When EuAg3Au2 (space group Cmmm) is calculated with PBEsol, the max. atomic spin moment m_s is 6.585 Bohr magnetons and the mixing energy relative to EuAu5 and EuAg5 in the P6/mmm structure is -18.53 meV per atom. We ran revTPSS on KCrS2 (potassium chromium sulfide) (space group R-3m) and found that its max. atomic spin moment m_s is 2.994 Bohr magnetons. In the lab, it shows an ordered moment of 3.04 μB (powder, for Cr, neutron diffraction).